ZrSi (zirconium silicide) (Fm-3m) was studied in DFT (PBE) (remark: without LO-TO splitting), where its highest zone-center phonon frequency equals 348 cm-1. Within PET-MAD-S 1.6 (machine-learned potential), C1 N1 Nb2 (R-3m) (remark: without LO-TO splitting) is found to have a highest zone-center phonon frequency of 614 cm-1. MgZnCl4 (magnesium zinc chloride) (P2/m) was studied in PBE+D3(BJ) (remark: without LO-TO splitting), where its highest zone-center phonon frequency equals 332 cm-1. Measurements on NiO (R-3m) find a highest zone-centre phonon of 398.6 cm⁻¹ (295 K, infrared reflectivity). Within DFT (PBEsol), NiO (nickel oxide) (P4_2/mmc) (remark: without LO-TO splitting) is found to have a highest zone-center phonon frequency of 673 cm-1. C2 Si1 V1 (P6_3mc) was studied in r2SCAN meta-GGA (remark: without LO-TO splitting), where its highest zone-center phonon frequency equals 772 cm-1. Na2 O4 Te1 (Fddd) was studied in SevenNet-l3i5 (machine-learned potential) (remark: without LO-TO splitting), where its highest zone-center phonon frequency equals 769 cm-1. Within DFT-LDA, Cl6 Te1 Tl2 (Fm-3m) (uniaxially strained by +2% along [001]) (remark: without LO-TO splitting) is found to have a highest zone-center phonon frequency of 309 cm-1. Within MACE-MPA-0 (machine-learned potential), the Fe-Co-Pt-Ni compound Fe4CoPtNi4 (Pm) (remark: without LO-TO splitting) is found to have a highest zone-center phonon frequency of 268 cm-1. Within MACE-MPA-0 (machine-learned potential), GeSi2 (I-4m2) (+1% biaxial strain in the (001) plane) (remark: without LO-TO splitting) is found to have a highest zone-center phonon frequency of 388 cm-1. Within MACE-MPA-0 (machine-learned potential), Sr2OsGeO6 (Fm-3m) (remark: without LO-TO splitting) is found to have a highest zone-center phonon frequency of 741 cm-1. In2GaAlO6 (indium gallium aluminum oxide) (P-6m2) was studied in SevenNet-0 (machine-learned potential) (remark: without LO-TO splitting), where its highest zone-center phonon frequency equals 669 cm-1. Mg4 P2 Pb1 Sb2 (P4/mmm) was studied in MACE-MPA-0 (machine-learned potential) (remark: without LO-TO splitting), where its highest zone-center phonon frequency equals 380 cm-1. Within MACE-MPA-0 (machine-learned potential), GeSi3O8 (Immm) (at 6 GPa) (remark: without LO-TO splitting) is found to have a highest zone-center phonon frequency of 923 cm-1. Nb1 O4 Sb1 (P2_1/c) was studied in DFT (PBEsol) (remark: without LO-TO splitting), where its highest zone-center phonon frequency equals 860 cm-1. Experimentally, unstrained InSb (zincblende, F-43m) has a highest zone-centre phonon of 179.6 cm⁻¹ (300 K, polarized micro-Raman). Within PET-OMAD-S+D3(BJ) (machine-learned potential), wurtzite InSb (P63mc) (+1.2% biaxial strain in the (11-20) plane) (remark: without LO-TO splitting) is found to have a highest zone-center phonon frequency of 179 cm-1. RuSi2 (ruthenium silicide) (Fm-3m) was studied in DFT (PBE) (remark: without LO-TO splitting), where its highest zone-center phonon frequency equals 252 cm-1. WC-type MoN ((0001) biaxial strain, ε_∥ = +2.4%, ε_⊥ = 0) was studied in PET-MAD-S 1.6 (machine-learned potential) (remark: without LO-TO splitting), where its highest zone-center phonon frequency equals 385 cm-1. Within PET-OMat-S (machine-learned potential), Hf2ZrNbSi4 (hafnium zirconium niobium silicide) (Pmm2) (remark: without LO-TO splitting) is found to have a highest zone-center phonon frequency of 361 cm-1. Within PET-OMat-S (machine-learned potential), Hg4 S7 Se1 Zn4 (P3m1) (remark: without LO-TO splitting) is found to have a highest zone-center phonon frequency of 314 cm-1. SrMgTi2O6 (I-42m) was studied in DFT (PBEsol) (remark: without LO-TO splitting), where its highest zone-center phonon frequency equals 812 cm-1. Within SevenNet-0 (machine-learned potential), BiRuLa2O6 (bismuth ruthenium lanthanum oxide) (R3) (remark: without LO-TO splitting) is found to have a highest zone-center phonon frequency of 470 cm-1. Within PET-OMat-S (machine-learned potential), Nb3MoCN3 (Pmm2) (remark: without LO-TO splitting) is found to have a highest zone-center phonon frequency of 649 cm-1. When unstrained GaN (P63mc) is measured, the highest zone-centre phonon is 692 cm⁻¹ (300 K, inelastic x-ray scattering). Within DFT (PBE), wurtzite GaN ((0001) plane strained biaxially by +2.4%) (remark: without LO-TO splitting) is found to have a highest zone-center phonon frequency of 637 cm-1. Experiment gives unstrained AlP (F-43m) a zone-centre TO phonon of 54.6 meV, or 440 cm⁻¹ (300 K). Within DFT-LDA, zinc-blende AlP (F-43m) (+1.12% shear strain between [110] and [001]) (remark: without LO-TO splitting) is found to have a highest zone-center phonon frequency of 442 cm-1. In experiments on LiBr (Fm-3m), the highest zone-centre phonon is 171 cm⁻¹ (film, 295 K, far-infrared transmission minimum). Within DFT (PBE), LiBr (P63/mmc) (-2% biaxial strain in the (10-10) plane) (remark: doubtful; without LO-TO splitting) is found to have a highest zone-center phonon frequency of 399 cm-1. As measured, Sn (alpha (diamond cubic), Fd-3m) has a highest zone-centre phonon of 196.7 cm⁻¹ (film, 300 K, Raman mapping). diamond cubic Sn was studied in DFT (PBEsol) (remark: without LO-TO splitting), where its highest zone-center phonon frequency equals 185 cm-1. Within DFT (PBE), YGa2N3 (yttrium gallium nitride) (Cmcm) (remark: without LO-TO splitting) is found to have a highest zone-center phonon frequency of 715 cm-1. Nb2Pt3Co3 (P-4m2) was studied in MACE-MPA-0 (machine-learned potential) (remark: without LO-TO splitting), where its highest zone-center phonon frequency equals 221 cm-1. Within SevenNet-0 (machine-learned potential), SrAl2TiO6 (strontium aluminum titanium oxide) (R32) (remark: without LO-TO splitting) is found to have a highest zone-center phonon frequency of 827 cm-1. WO3 (tungsten oxide) (P4/nmm) ((001) biaxial strain, ε_∥ = +1.5%, ε_⊥ = 0) was studied in PET-OMat-S (machine-learned potential) (remark: doubtful: the result may have an error that comes from the set-up or the analysis; without LO-TO splitting), where its highest zone-center phonon frequency equals 640 cm-1. GaAlN2 (gallium aluminum nitride) (P3m1) (uniaxially strained by +0.5% along [1-100]) was studied in PET-OMat-S+D3(BJ) (machine-learned potential) (remark: without LO-TO splitting), where its highest zone-center phonon frequency equals 704 cm-1. Experiment gives PtS2 (P-3m1) a highest zone-centre phonon of 343 cm⁻¹ (film, Raman). Within PBE+D3(BJ), PtS2 (platinum sulfide) (P-3m1) (uniaxially strained by +2% along [1-100]) (remark: doubtful: differences from other cells or methods may come from unequal k-meshes, smearings or other settings; without LO-TO splitting) is found to have a highest zone-center phonon frequency of 330 cm-1.